Simulation summary

At the AM05 level, trigonal MoPt3Si5 [#156] shows a density of electronic states g(E) within roughly 0.2 eV on either side of the Fermi level of 0.483 states/eV per atom.
According to r²SCAN, orthorhombic ReTiSe4 [#65] has a crystal density of 7.034 g/cm3, a mean nearest-neighbor separation of 2.481 Å, a lattice constant a of 8.553 Å, a unit-cell parameter b of 8.741 Å, a unit-cell edge length c of 3.474 Å and an average distance from the Re site to its 6 nearest neighbors of 2.490 Å.
At the GGA-PBEsol level, tetragonal Co3Bi [#139] shows a magnetization M of 0.6 μB per atom.
According to HSE, monoclinic GaAl4BP6 [#8] (uniaxial [010] strain of +2%) has an effective mass of electrons of 0.37 mₑ.
According to r2SCAN+rVV10, hexagonal TaB2 [#191] (constrained to the CrB2 lattice) has a bulk elastic modulus of 562 GPa. Experiment gives TaB2 (AlB2-type hexagonal, P6/mmm) a bulk modulus of 336.3 GPa (powder, equation of state from high-pressure X-ray diffraction).
At the SevenNet-0 (machine-learned potential) level, tetragonal Ti2IrSi2 [#127] shows a bulk elastic modulus of 157 GPa.
According to r2SCANh, C4F6 [R-3m] (at 4.5 GPa) has a calculated E_gap of 7.1 eV.
According to HSE, orthorhombic ZnGeN2 [Pna21] (+2.25% uniaxial strain along [100], other dimensions held) has a calculated E_gap of 3.1 eV. Measurements on unstrained ZnGeN2 (Pna21) find a band gap of 3.4 eV (photoluminescence).
According to BEEF-vdW, orthorhombic MnFe2Si3 [#65] (constrained to the MnFe2Ge3 lattice) has a density of electronic states g(E) within roughly 0.2 eV on either side of the Fermi level of 0.627 states/eV per atom, a near-EF spin polarization of -53.58 % and a highest spin magnetic moment among all atomic sites of 1.966 μB.
At the MVS level, orthorhombic RbScGaF7 [#38] (uniaxial [001] strain of +2.4%) shows a calculated E_gap of 6.1 eV.
At the r²SCAN level, trigonal AgNi3Cu2 [#164] shows a shear sound speed (polycrystalline) of 2.563 km s⁻¹ and a Debye temperature ΘD from the average sound velocity of 375.2 K.
According to HSE, TaMo6Cr [C2/m] (Cmmm order) has a density of electronic states g(E) within roughly 0.4 eV on either side of the Fermi level of 0.420 states/eV per atom.
According to r²SCAN, hexagonal BaHgIn [#194] has an average volume per atom of 33 Å³ per atom.
At the r²SCAN level, orthorhombic TaCo6Al5 [#65] shows a lattice constant a of 4.074 Å, a unit-cell parameter b of 12.20 Å, a unit-cell edge length c of 5.754 Å, a crystal density of 7.773 g/cm3 and a mean nearest-neighbor separation of 2.474 Å.
According to r2SCAN+D3(BJ), AgS2TaO7 [Cmcm] (+0.8% biaxial strain in the (100) plane) has a calculated E_gap of 2.6 eV.
At the DFT-LDA level, cubic KBaHgSb [#215] shows an effective mass of electrons of 0.31 mₑ.